Computed values

## Ta2O5 (I4/mmm)
PBE results
calculated smallest direct gap: 1.659 eV
lab value: Ta2O5 (Amm2): band gap = 4.0 eV (powder, diffuse reflectance)

## Sr2AlTaO6 (R-3)
AM05 results
remark: doubtful: it includes the strain energy of another functional's geometry
formation energy from the elements: -3.06 eV per atom

## α-CsPbI3 (Pm-3m), at a pressure of 2 GPa
PBE+D3(BJ) results
cell volume per atom: 46.5 Å^3/atom
lab value: CsPbI3 (Pnma) at ambient pressure: volume = 47.46 Å³/atom (295 K, diffraction)

## LaTe2 (P63/mmc)
PBE+D3(BJ) results
energy relative to the P4/nmm phase: 408.3 meV/atom

## Au6In4SnBi (C2/m), biaxially strained by -3.6% in the (010) plane, cell otherwise fixed
PBE results
calculated energy band gap: 0.00 eV

## YIr5 (P6/mmm)
r²SCAN results
cell volume per atom: 17.2 Å^3/atom

## C15 MgZn2 (Fd-3m)
SevenNet-l3i5 (machine-learned potential) results
formation energy from the elements: -0.12 eV per atom
lab value: MgZn2 (ε): formation enthalpy = -32.7 kJ/mol

## 1T-PdTe2, ε_[1-100] = -1%, uniaxial
MACE-MPA-0 (machine-learned potential) results
elastic strain energy: 0.473 meV/atom
axial stress under uniaxial loading (tensile positive): -0.595 GPa

## ordered Al0.5In0.5BSb2 (P-4m2), (110) plane strained biaxially by -1%
revPBE results
average DOS within approximately ±0.4 eV of the Fermi level: 0.096 states/eV per atom

## Al3PAs2 (I-4m2)
SCAN results
calculated smallest direct gap: 2.155 eV

## Sr3ReH7 (P63/mmc), ε_[0001] = -1.5%, uniaxial
PBEsol results
cell volume per atom: 14.9 Å^3/atom

## AuAlMn2O6 (Pmm2), at a pressure of 5 GPa
PBE results
remark: doubtful: it relaxed to a cell whose proportions differ from the given one's by over 8%
cell volume per atom: 10.8 Å^3/atom

## SrZrO3 (P4mm)
PBEsol results
static relative permittivity: 76.8
lab value: SrZrO3 (Pnma): static permittivity = 30 (ceramic, at 7 GHz)

## CoPdSi4 (R-3m)
LDA results
remark: doubtful: it includes the strain energy of another functional's geometry
formation energy from the elements: -0.45 eV per atom

## AlBSb2 (Amm2)
r2SCAN+rVV10 results
remark: doubtful
average DOS within approximately ±0.4 eV of the Fermi level: 0.301 states/eV per atom

## ZrTa3Si4 (Pmm2)
PBE results
D_calc: 9.318 g/cm^3
mean distance to the closest neighbouring atom: 2.662 angstrom
cell parameter a: 3.443 angstrom
unit cell dimension b: 7.895 angstrom
unit cell dimension c: 4.894 angstrom
mean first-shell distance ⟨R⟩ for the Ta site: 2.882 angstrom

## Sr6PbSnO2 (P4/mmm), ε_[100] = -1%, uniaxial
LDA results
cell volume per atom: 25.5 Å^3/atom

## ordered Ge0.3Si0.7 (Imm2)
GFN1-xTB (tight binding) results
cell volume per atom: 22.6 Å^3/atom

## SnSi3O8 (C2)
PBEsol results
smallest first-neighbour distance of silicon: 1.618 angstrom
distance from silicon to the furthest atom in its first coordination sphere: 1.635 angstrom

## Nb5V2C3N4 (Imm2), (001) plane strained biaxially by +2.4%
PBE results
calculated energy band gap: 0.00 eV

## AuO2 (I41/amd)
MACE-MPA-0 (machine-learned potential) results
remark: doubtful: it includes the strain energy of another functional's geometry
formation energy from the elements: 0.15 eV per atom

## TiGeO4 (P21/c), ε_[100] = -4.5%, uniaxial
PBEsol results
cell volume per atom: 9.7 Å^3/atom

## m-Ni4B3, biaxially strained by +3% in the (100) plane, cell otherwise fixed
PET-OMAD-S (machine-learned potential) results
elastic strain energy: 20.84 meV/atom
mean in-plane stress (negative in compression): 12.47 GPa

## ordered Mg0.5Cd0.5S (P3m1), at a pressure of 8 GPa
WC results
cell volume per atom: 21.4 Å^3/atom

## ordered Sn0.5Ge0.5Te (R-3m), ε_[11-20] = +2%, uniaxial
PBEsol results
elastic strain energy: 2.262 meV/atom
axial stress under uniaxial loading (tensile positive): 1.243 GPa

## CoPd2Ni (Cm)
SevenNet-l3i5 (machine-learned potential) results
formation energy from the elements: 0.04 eV per atom

## ordered Hf0.5Ti0.5O2 (Cm), +2% [010] uniaxial strain, lateral dimensions fixed
PBE results
elastic strain energy: 3.957 meV/atom
axial stress under uniaxial loading (tensile positive): 4.588 GPa

## akimotoite (MgSiO3), (0001) plane strained biaxially by -1.5%
r²SCAN results
elastic strain energy: 7.366 meV/atom
mean in-plane stress (negative in compression): -9.172 GPa

## TiN, (001) plane strained biaxially by +3%
GFN1-xTB (tight binding) results
cell volume per atom: 9.5 Å^3/atom
lab value: unstrained TiN (Fm-3m): volume = 9.49 Å³/atom (diffraction)

## Ge4SSe3 (P4/mmm)
PBEsol results
D_calc: 5.568 g/cm^3
mean distance to the closest neighbouring atom: 2.718 angstrom
cell parameter a: 3.895 angstrom
unit cell dimension c: 11.00 angstrom
average distance from the Ge site to its 6 nearest neighbors: 2.753 angstrom

## ordered Mg2Sn0.5Si0.5O4 (P3m1), ε_[0001] = +1%, uniaxial
rigid-ion Morse (force field) results
elastic strain energy: 0.816 meV/atom
axial stress under uniaxial loading (tensile positive): 2.246 GPa

## Pb6OSe5 (C2/m)
SevenNet-0 (machine-learned potential) results
lowest ω_opt(Γ) (< 0 if imaginary): -99.19 cm-1